First-principles data

Calculations on YCuSn (P63mc) with r2SCAN meta-GGA yield an atomic volume of 21.5 Å³ per atom.

With HSEsol, we obtain for BaEu4La (P4/mmm) a theoretical energy gap of 0.00 eV.

Calculations on InGa2N3 (I-4m2) (uniaxial [001] strain of -1.5%) with MACE-MPA-0 (machine-learned potential) yield an atomic volume of 12.9 Å³ per atom.

Calculations on LaO2 (C2/m) with HSE12 yield a theoretical direct gap Eg,dir of 5.888 eV.

Calculations on Hg3Te2Cl2 (I213) with MS1 yield a heat of formation of -0.46 eV/atom.

Calculations on Na2NiO2 (R-3m) (with the lattice vectors of Ag2NiO2) with DFT (PBEsol) yield a lowest ω_opt(Γ) (< 0 if imaginary) of 116.5 1/cm.

With PET-OMAD-S (machine-learned potential), we obtain for CaTlInBrCl3 (Cm) an aggregate shear-wave velocity VS of 1.257 km s⁻¹ and a Debye temperature from elastic constants of 132.8 K.

With vdW-DF-cx, we obtain for VWCN (P3m1) a theoretical energy gap of 0.00 eV.

Calculations on alpha-W2C (P-3m1) with DFT (PBEsol) yield an electron-phonon resistivity at 300 K of 14.2 μΩ-cm. As measured, W2C (hexagonal) has a resistivity of 81 μΩ cm.

With r2SCAN meta-GGA, we obtain for Cd2SeTe (R3m) (+2% uniaxial strain along [0001]) a theoretical direct gap Eg,dir of 0.557 eV.

With HSE06 hybrid DFT, we obtain for Ti6C5 (C2/m) (remark: doubtful: it includes the strain energy of another functional's geometry) a heat of formation of -1.04 eV/atom.

With SCAN+rVV10, we obtain for AlGaSnI6 (R3) a mh* (harmonic average over directions) of 1.038 m_0.

Calculations on Cu2HgGeSe2Te2 (Fmm2) (ε_biax = +1.6% in the (010) plane, all other strains zero) with vdW-DF3-opt2 yield a N(E) within ~0.2 eV of EF of 0.130 states/eV per atom.

With r2SCAN meta-GGA, we obtain for Ba2HfS2Se2 (I4/mmm) (remark: doubtful) an electron effective mass of 0.28 m_0.

Calculations on Mo6RuAl (Pm-3) with HSE12s yield a theoretical energy gap of 0.00 eV.

With PET-MAD-S 1.6 (machine-learned potential), we obtain for In2GeTe (I-42d) (-0.8% biaxial strain in the (001) plane) a strain-induced change in total energy of 0.720 meV per atom and an average in-plane stress (tensile positive) of -0.446 GPa.

With rVV10, we obtain for ordered Ti0.25Zr0.75 (Pmm2) a N(E) within ~0.2 eV of EF of 1.140 states/eV per atom.

Calculations on ordered Rb0.6K0.4I (Immm) with r2SCAN meta-GGA yield a mh* (harmonic average over directions) of 1.263 m_0.

Calculations on ZnAlNO (Pmc21) with DFT (PBEsol) yield a heat of formation of -1.53 eV/atom.

With vdW-DF3-opt1, we obtain for BaMgSi (P4/nmm) (remark: doubtful: it includes the strain energy of another functional's geometry) a heat of formation of -0.46 eV/atom.

With DFT (PBEsol), we obtain for Sb2CrO2Te3 (I4/mmm) (remark: without LO-TO splitting) a highest Γ-point phonon frequency of 362 1/cm.

Calculations on LaRuZnB2 (I-4m2) with HSE12s yield a lowest ω_opt(Γ) (< 0 if imaginary) of 92.02 1/cm.

With HSE06 hybrid DFT, we obtain for HfIn2Tl (I-4m2) a C13 of 47.25 GPa, a C33 of 129.2 GPa, a C44 of 40.25 GPa, a Poisson's ratio (Hill) of 0.274, a longitudinal wave velocity of the polycrystalline aggregate of 3.470 km s⁻¹ and an aggregate shear-wave velocity VS of 1.936 km s⁻¹.

Calculations on RbScO2 (P63/mmc) (under 6 GPa) with BEEF-vdW yield an atomic volume of 14.4 Å³ per atom. In experiments on RbScO2 (P63/mmc) at ambient pressure, the volume is 14.63 Å³/atom (diffraction).

With rev-vdW-DF2, we obtain for Sr4PbTe5 (I4/m) an atomic volume of 36.9 Å³ per atom.

With r2SCAN meta-GGA, we obtain for RbKPdBr4 (Pmmm) (under 6 GPa) a theoretical energy gap of 1.12 eV.

Calculations on Ti4ZrRh (P4/mmm) with HSE06 hybrid DFT yield a heat of formation of -0.33 eV/atom.

Calculations on 2H-WS2 (P63/mmc) (uniaxial [1-100] strain of -4.5%) with DFT-LDA yield a theoretical energy gap of 0.88 eV. In experiments on unstrained WS2 (P63/mmc), the band gap is 1.4 eV (indirect, bulk).

Calculations on Fr2LuAgBr6 (Fm-3m) with r²SCAN+D3(BJ)-ATM yield an ε(0) of 8.5.

With DFT (PBEsol), we obtain for Rb3K3Hg3TeSe2 (Imm2) an average ε∞ of 6.630 and a mean long-wavelength refractive index of 2.575.

Calculations on Cd3HgTl4Cl4 (I-42m) (+2.4% biaxial strain in the (001) plane) with HSE06 hybrid DFT yield an atomic volume of 32.5 Å³ per atom.

Calculations on ZrNiCuAl (F-43m) (+1.5% biaxial strain in the (001) plane) with r2SCAN meta-GGA yield a lowest ω_opt(Γ) (< 0 if imaginary) of 115.4 1/cm.